Calculated properties

According to PBE, I2Pb [P42/mnm] (remark: without LO-TO splitting) has a highest phonon wavenumber at q = 0 (without LO–TO splitting) of 105 cm⁻¹. Experimentally, I2Pb (P-3m1) has a highest zone-centre phonon of 93.97 cm⁻¹ (film, Raman spectroscopy). At the CHGNet 0.3.0 (machine-learned potential) level, Heusler Ag2InLi (-1% uniaxial strain parallel to [111]) shows an E(ε) − E(0) of 0.167 meV atom⁻¹ and a tension-positive uniaxial stress of -0.319 GPa. According to rev-vdW-DF2, Sn2Si4C5Ge [P3m1] has a lattice constant a of 3.173 Å, a lattice parameter c of 19.19 Å, a crystallographic density D_x of 4.787 g/cm3, a mean NN distance of 1.995 Å, a shortest Sn nearest-neighbour distance of 2.069 Å and a longest center-to-vertex distance in the Sn coordination polyhedron of 2.286 Å. At the revPBE+D3(BJ) level, RbNaPb2I6 [P4/mmm] shows a hole effective mass m_h* harmonically averaged over directions of 0.102 m0. At the GW (G0W0 from PBE) level, GaP [R-3m] (+1% biaxial strain in the (11-20) plane) shows a computed VBM–CBM gap of 1.2 eV. As measured, unstrained GaP (F-43m) has a band gap of 2.27 eV. At the rev-vdW-DF2 level, MoW [Cmmm] shows a DOS near E_F (about ±0.2 eV) of 0.541 states/eV per atom. At the PBEsol level, W2MoO9 [Cmmm] (+1.5% uniaxial strain along [001]) shows a lattice constant a of 7.400 Å, a lattice parameter b of 12.78 Å, a lattice parameter c of 3.860 Å, a crystallographic density D_x of 5.527 g/cm3, a mean NN distance of 1.907 Å and a shortest O nearest-neighbour distance of 1.895 Å. According to PBE, 2H-NbS2 [P63/mmc] (at 2 GPa) has a DOS near E_F (about ±0.2 eV) of 0.854 states/eV per atom. At the PET-OMat-S (machine-learned potential) level, MnNi5PtRu [Immm] shows a lowest optical-branch frequency at the BZ center (negative for an imaginary mode) of 91.88 cm⁻¹. According to PBE, LiNaNbO6Ta [R3] has a hole effective mass m_h* harmonically averaged over directions of 2.945 m0. At the SevenNet-0 (machine-learned potential) level, GeIn2O7Sn [Cm] shows a ΔH_f of -1.6 eV/atom. According to PBE, NbRh2 [P6422] (at 4.5 GPa) has a DOS near E_F (about ±0.2 eV) of 0.902 states/eV per atom. According to rev-vdW-DF2, AgBS2 [Pmc21] has a lattice constant a of 3.134 Å, a lattice parameter b of 4.041 Å, a lattice parameter c of 12.09 Å, a crystallographic density D_x of 3.965 g/cm3 and a mean NN distance of 2.010 Å. At the PBEsol level, Pb2NI [R-3m] shows a V/N of 25 Å3/atom. At the PBEsol level, Ba2O6PbTi [P4/mmm] (at p = 4 GPa) shows a lattice constant a of 4.113 Å, a lattice parameter c of 8.175 Å, a crystallographic density D_x of 7.514 g/cm3, a mean NN distance of 2.164 Å, a shortest Pb nearest-neighbour distance of 2.056 Å and a longest center-to-vertex distance in the Pb coordination polyhedron of 2.186 Å. At the PBE level, CdS3Zn2 [P3m1] shows a hole effective mass m_h* harmonically averaged over directions of 0.397 m0, a G_Hill of 25.82 GPa, a Young's modulus (Voigt–Reuss–Hill average) of 68.03 GPa, a single-crystal elastic constant C11 of 100.3 GPa and a single-crystal elastic constant C12 of 42.45 GPa.